First-principles data

crystal; space group; system; method; remark; result; experiment
Nb₃Sn (triniobium tin); Pm-3m, No. 221; -; GGA-PBE; doubtful; average band velocity magnitude at EF 2.932 10⁵ m/s; -
KNaNb₂O₆ (KNN); R3m, No. 160; under +3.6% shear between [0001] and [1-100]; GGA-PBE; -; "average nearest-neighbour interatomic distance 2.026 angstrom; distance from sodium to the closest atom in its first coordination shell 2.532 angstrom; distance from sodium to the furthest atom in its first coordination sphere 2.585 angstrom"; -
LiNbO₃ (lithium niobate); Pm-3m, No. 221; -; PBE0@PBE; -; calculated band-gap energy 4.2 eV; LiNbO3 (ferroelectric, congruent, R3c): optical gap = 3.94 eV (UV-VIS absorption)
Mo₆CoAg; Pm-3, No. 200; under biaxial strain of +0.8% in the (001) plane; SevenNet-l3i5 (machine-learned potential); -; volume 16 A^3/atom; -
Na₂CsScF₆; I4/m, No. 87; -; GGA-PBEsol; -; calculated band-gap energy 5.1 eV; -
AlMoCo6; P4/mmm; -; GGA-PBE; -; "electronic density of states near the Fermi level (within about 0.2 eV) 1.260 states/eV per atom; spin polarization around the Fermi energy -25.31 %; largest on-site spin moment 0.760 Bohr magnetons"; -
BeGeCTe; I2₁2₁2₁, No. 24; uniaxial strain ε = -2.4% along [100]; r2SCAN meta-GGA; -; "a-axis length 4.837 angstrom; b-axis length 5.068 angstrom; length of lattice vector c 10.92 angstrom; calculated density 5.490 g/cm3; average nearest-neighbour interatomic distance 2.085 angstrom; distance from tellurium to the closest atom in its first coordination shell 2.544 angstrom"; -
NbP (niobium phosphide); P-6m2, No. 187; under biaxial strain of +1% in the (0001) plane; GGA-PBE; -; volume 16 A^3/atom; -
In3GaSe2S2; R3m; +1% biaxial strain in the (0001) plane; PBE+D3(BJ); -; "strain energy 1.295 meV atom⁻¹; average in-plane stress (tensile positive) 0.822 GPa"; -
MgCd3S4; Pm; on the lattice of MgZn3S4; vdW-DF-C09; -; hole effective mass (harmonic mean over directions) 0.480 mₑ; -
Ba₂ZrSnO₆; P4/mmm, No. 123; uniaxial strain ε = +0.5% along [100]; WC; -; CBM effective mass 0.29 mₑ; -
HfSSe; P2₁/m, No. 11; +1.6% [001] uniaxial strain, lateral dimensions fixed; r²SCAN+rVV10; without LO-TO splitting; highest optical phonon frequency at Γ 310 cm^-1; -
WRe₂S₃Se₃; -; nanosheet, -1% in-plane biaxial strain; GGA-PBE; -; calculated band-gap energy 0.2 eV; -
Au₄InGa; C2, No. 5; in the unit cell of Au₄InSn; GGA-PBEsol; -; "average nearest-neighbour interatomic distance 2.707 angstrom; average of the 12 shortest interatomic distances from the Ga site 3.048 angstrom"; -
MgZnO₂; P-4m2, No. 115; biaxially strained by +2.4% in the (100) plane, cell otherwise fixed; DFT-LDA; "doubtful; without LO-TO splitting"; highest optical phonon frequency at Γ 514 cm^-1; -
gamma-yttrium pyrosilicate; -; -; HSE06@PBE; -; calculated minimum direct band gap 6.752 eV; -
SiSn; F-43m; -; SevenNet-l3i5 (machine-learned potential); -; volume 28 A^3/atom; -
Si₃Ge₂Sn; P3m1, No. 156; under biaxial strain of -2.4% in the (10-10) plane; GGA-PBE; -; calculated band-gap energy 0.0 eV; -
Co₃PO₄F₃; R3, No. 146; -; PBE+U; -; calculated lowest unoccupied minus highest occupied band energy on the Brillouin-zone sampling grid (can exceed the band gap, 0 if smaller than 0.1 eV) 3.15 eV; -
CoIrNi₂Si₄; Pm, No. 6; -; GGA-PBE; -; average of the 10 shortest interatomic distances from the Ir site 2.575 angstrom; -
Lu12V3In2; I4/mmm; -; GGA-PBE; -; volume 26 A^3/atom; -
Ta₂CrC₂; R-3m, No. 166; collinear AFM, moments changing sign from one (11-20) plane to the next; GGA-PBEsol; -; "calculated density 12.56 g/cm3; average nearest-neighbour interatomic distance 2.111 angstrom"; -
CaAl₂S₄ (calcium thioaluminate); -; nanosheet; GGA-PBEsol; -; average in-plane Young's modulus Y2D 95.47 N/m; -
Pt₃Ni₃Pb₂; P-4m2, No. 115; -; GGA-PBEsol; -; volume 15 A^3/atom; -
Si (silicon); Ia-3, No. 206; -; GGA-PBE; doubtful; "shear modulus (VRH average) 62.38 GPa; E_Hill 149.9 GPa; elastic modulus C11 170.2 GPa; elastic modulus C12 40.49 GPa; elastic modulus C44 60.77 GPa; isotropic Poisson ratio (VRH) 0.202"; "Si (Fd-3m): shear modulus = 65 GPa (single crystal, approximate), Young's modulus = 169 GPa (single crystal, bulk crystal); Si (diamond, Fd-3m): Poisson's ratio = 0.27 (single crystal, 300 K)"
LiNi6AsP3; P-6m2; -; GGA-PBE; -; volume 12 A^3/atom; -
Na₃Cr₂CoO₆; C2/m, No. 12; -; r2SCAN meta-GGA; -; net magnetization 0.0 μ_B/atom; -
CSiO₄; F-43m, No. 216; -; GGA-PBEsol; -; CBM effective mass 0.63 mₑ; -
NiAs2; Fm-3m; +1.5% uniaxial strain along [110]; r2SCAN meta-GGA; -; "electronic density of states near the Fermi level (within about 0.2 eV) 0.285 states/eV per atom; average band velocity magnitude at EF 5.507 10⁵ m/s; strain energy 0.808 meV atom⁻¹; applied uniaxial stress (σ > 0 for tension) 1.059 GPa"; -
In3Cu5O4; Pm; -; HSE06 hybrid DFT; doubtful: the step to a band edge, which was taken from another method's bands, may not hold here; calculated band-gap energy 0.5 eV; -
Ca₂RuTaO₆; I4/m, No. 87; -; MACE-MPA-0 (machine-learned potential); without LO-TO splitting; highest optical phonon frequency at Γ 787 cm^-1; -
CsLiTa₂O₆; Fm-3m, No. 225; -; r2SCAN meta-GGA; doubtful: it includes the strain energy of another functional's geometry; E_f -2.7 eV atom⁻¹; -